Te2Cl in C2/m by diffusion Monte Carlo on cohesion (with LDA's fixed nodes) -> DMC cohesive energy 2.20 eV per atom
LiNi3O6 in R3 by r2SCAN -> volume 8.6 Å³ per atom
B2Pu in P6/mmm by r2SCAN -> E_f -0.48 eV per atom
O3Os in Fd-3m by r2SCAN -> crystallographic density Dx 6.18 g/cm3, formation energy ΔEcp relative to the most competing phases 91 meV per atom, cohesive energy (E_coh) 5.12 eV per atom, D(EF) 0.36 per eV per atom
CoIn2Sc in Cmcm, without spin polarization by r2SCAN -> calculated bandgap energy 0.00 eV
CoF6PdRb2 in Fm-3m by r²SCAN+U -> maximum magnetic moment on an individual atom 2.58 μB, μ_0M_s 0.08 T, magnetic energy difference ΔE = E_other − EFM (lowest-energy other order) -143 meV per magnetic atom
LiO4ScTi in Cmcm by r2SCAN -> E_f -3.26 eV per atom
CaH2O4Pt in Fdd2, without spin polarization by r²SCAN+rVV10 -> E_f -1.50 eV per atom
AgAu2Bi2Rb3 in C2/m by r²SCAN+rVV10 -> crystallographic density Dx 7.35 g/cm3, formation energy ΔEcp relative to the most competing phases 6 meV per atom, cohesive energy (E_coh) 2.68 eV per atom
FeMgO2 in I41/amd, transition: Néel by r²SCAN+U fit to orders -> Curie–Weiss temperature ΘCW from exchange parameters fitted to magnetic orderings -69 K
tetragonal CsAuI3 perovskite in I4/mmm by mBJ -> calculated Eg^dir − Eg (mBJ) 0.04 eV
CrMg3Se4 in Pm-3m by r2SCAN -> crystallographic density Dx 4.56 g/cm3, formation energy ΔEcp relative to the most competing phases 21 meV per atom, cohesive energy (E_coh) 3.61 eV per atom, D(EF) 0.10 per eV per atom
LiEuCl3 in Cmcm by r2SCAN -> volume 22.2 Å³ per atom
BeCo2Ta3 in Fd-3m by r2SCAN -> maximum magnetic moment on an individual atom 0.98 μB, μ_0M_s 0.00 T, unsigned degree of spin polarisation at EF 0.0 %, magnetic energy difference ΔE = E_other − EFM (lowest-energy other order) -5 meV per magnetic atom
InNaSn2 in P212121 by HSE06 -> calculated minimum direct band gap 0.75 eV
cubic double perovskite Ba2O6UZn by r²SCAN+U -> magnetic moment per atom 0.00 μ_B/atom
AlS2Tl in C2/c by r2SCAN -> volume 25.7 Å³ per atom
AlLuNi2 in F-43m by r2SCAN -> calculated bandgap energy 0.00 eV
Ag3CsO2 in P-3m1 by AFQMC on cohesion (against r²SCAN+rVV10) -> cohesive energy correction ΔE_coh from AFQMC -0.26 eV per atom
MoOsIr in P21/m by r2SCAN -> modulus of elasticity in shear 215 GPa, E-modulus 539 GPa
BaPt in Pnma by r2SCAN -> volume 29.5 Å³ per atom [experiment: BaPt (P63/mmc): volume 30.01 Å³/atom (293 K, diffraction)]
Au2Sn2Sr in P4/nmm by r2SCAN -> bulk modulus K 70 GPa
CuInSc in P-62m by r2SCAN -> E_f -0.43 eV per atom
BeHf in Pm-3m by r2SCAN -> modulus of elasticity in shear 75 GPa, E-modulus 188 GPa